With r2SCAN+D4, we obtain for CaAlF6 (calcium aluminum fluoride) (Fm-3m, No. 225) (remark: doubtful: it includes the strain energy of another functional's geometry) an E_f of -3.4 eV per atom.

Calculations on K2RuO2F4 (C2/m, No. 12) with HSE06 (remark: doubtful: two programs disagree under PBEsol) yield a lattice parameter along the a axis of 9.771 Å, a b of 5.990 Å and a length of lattice vector c of 4.714 Å.

Calculations on SrRh2SiGe (Cm, No. 8) with r2SCAN yield an average volume per atom of 19 Å³/atom.

Calculations on Ga2Al4P3As3 (Pm, No. 6) (-0.5% biaxial strain in the (001) plane) with MACE-MPA-0+D3(BJ) (machine-learned potential) yield a strain energy per atom of 0.603 meV/atom and an average in-plane normal stress (+ tensile, − compressive) of -0.907 GPa.

Calculations on La4Ti3O12 (lanthanum titanium oxide) (R-3, No. 148) with DD-RSH-CAM yield a calculated direct band gap of 5.553 eV. In the lab, La4Ti3O12 (R-3) shows an optical gap of 3.9 eV (at an unstated temperature, from a diffuse-reflectance Tauc plot, on a powder).

Calculations on intermetallic NiAl4 (I4/m, No. 87) (+1.2% biaxial strain in the (001) plane) with EAM (force field) yield a strain energy per atom of 1.133 meV/atom and an average in-plane normal stress (+ tensile, − compressive) of 1.025 GPa.

Calculations on intermetallic Mn4Ir2Co (R-3m, No. 166) with PET-OMat-S (machine-learned potential) yield a GH of 45.79 GPa, a Hill Young's modulus EH of 123.5 GPa, a second-order elastic constant C11 of 223.8 GPa, a second-order elastic constant C12 of 116.8 GPa, a second-order elastic constant C13 of 89.94 GPa and a second-order elastic constant C33 of 196.0 GPa.

With PBEsol, we obtain for K2SrO2 (potassium strontium oxide) (P-3m1, No. 164) a GH of 6.80 GPa, a Hill Young's modulus EH of 16.54 GPa, a second-order elastic constant C11 of 61.81 GPa, a second-order elastic constant C12 of 14.32 GPa and a second-order elastic constant C13 of 2.54 GPa.

Calculations on HgGe2SnSe4 (Cmmm, No. 65) with r2SCAN yield an average volume per atom of 24 Å³/atom.

With r2SCAN, we obtain for intermetallic MgIrLi2 (I4/mmm, No. 139) an average volume per atom of 15 Å³/atom.

With r2SCAN, we obtain for Sn3Ge2Si7 (P3m1) an average volume per atom of 24 Å³/atom.

With EV93, we obtain for Pb3In2O5Se (P4/mmm) an electron effective mass of 0.20 m₀.

With HSE06, we obtain for AgInTeSe (Pc) (P1 order with 50% unlike pairs) an average volume per atom of 31 Å³/atom.

Calculations on intermetallic UPt4Cd (F-43m, No. 216) with MS1 (remark: not the ground state) yield an E_f of -0.6 eV per atom.

With r2SCAN, we obtain for intermetallic Au2Cu3 (C2/m, No. 12) an E_f of 0.0 eV per atom.

Calculations on Au2ZnO4 (gold zinc oxide) (Fd-3m, No. 227) with r2SCAN (remark: doubtful: a missing or small moment may come from starting with too little spin, or none) yield a density of states within about 0.4 eV of the Fermi energy of 1.067 states/eV per atom.

With PET-OMAD-S (machine-learned potential), we obtain for Al3Sb2Se (Immm, No. 71) a lowest Γ-point phonon frequency excluding acoustic modes (imaginary reported as negative) of -82.92 cm⁻¹.

Calculations on CaCoNiGe2 (calcium cobalt nickel germanide) (I-4m2, No. 119) (-1% biaxial strain in the (001) plane) with HSEsol yield a net spin moment of 0.2 μB per atom.

Calculations on MnB2GeO6 (R-3, No. 148) (spins ferromagnetic) with PBEsol yield a net spin moment of 0.5 μB per atom.

With r2SCAN, we obtain for BaMoF6 (barium molybdenum fluoride) (R-3, No. 148) (remark: doubtful: the average over energy may be far from the value at the Fermi level itself, and can even change the other way) a density of states within about 0.2 eV of the Fermi energy of 0.995 states/eV per atom.

With r2SCAN, we obtain for Ga7AlP4Bi4 (R3m) a density of states within about 0.4 eV of the Fermi energy of 0.107 states/eV per atom.

Calculations on SrSnS3 (strontium tin sulfide) (Pm-3m, No. 221) with PBEsol yield an average volume per atom of 25 Å³/atom.

With HSE06, we obtain for magnesium dicarbide (P42/mnm, No. 136) a calculated energy band gap of 3.8 eV.

Calculations on HgSnSeTe (P3m1, No. 156) with r2SCAN+rVV10 yield a density of states within about 0.2 eV of the Fermi energy of 0.218 states/eV per atom.

With PBEsol, we obtain for CaAuO2 (calcium gold oxide) (Cmmm, No. 65) a θD^el of 320.4 K.

With r2SCAN, we obtain for BaRuPF (P4/nmm, No. 129) (+2% uniaxial strain along [100], other dimensions held) a mean nearest-neighbour (NN) spacing of 2.476 Å, a shortest bond length from F to its first coordination sphere of 2.620 Å and a distance from F to its farthest first-shell neighbor of 2.916 Å.

Calculations on Co6Al5Si (cobalt aluminum silicide) (Cmmm, No. 65) with BLYP yield a density of states within about 0.4 eV of the Fermi energy of 0.516 states/eV per atom, a DOS spin polarization near EF of 23.34 % and a maximum atom-resolved spin moment of 0.271 μ_B.

With HSE06, we obtain for TlAlPo2 (I4/mcm, No. 140) (+3% biaxial strain in the (001) plane) an average volume per atom of 35 Å³/atom.

With PBEsol, we obtain for SnSiP2 (I-42d, No. 122) an E_f of 0.0 eV per atom.

With PET-OMat-S (machine-learned potential), we obtain for K2AlH5 (P4/mmm) (remark: without LO-TO splitting) a top zone-centre optical mode of 1466 cm⁻¹.

With LDA, we obtain for intermetallic Zr3Fe2Cu (P4/mmm, No. 123) an E_f of -0.3 eV per atom.

With PET-OMat-S (machine-learned potential), we obtain for Cu12Si5 (copper silicide) (R32, No. 155) an average volume per atom of 12 Å³/atom.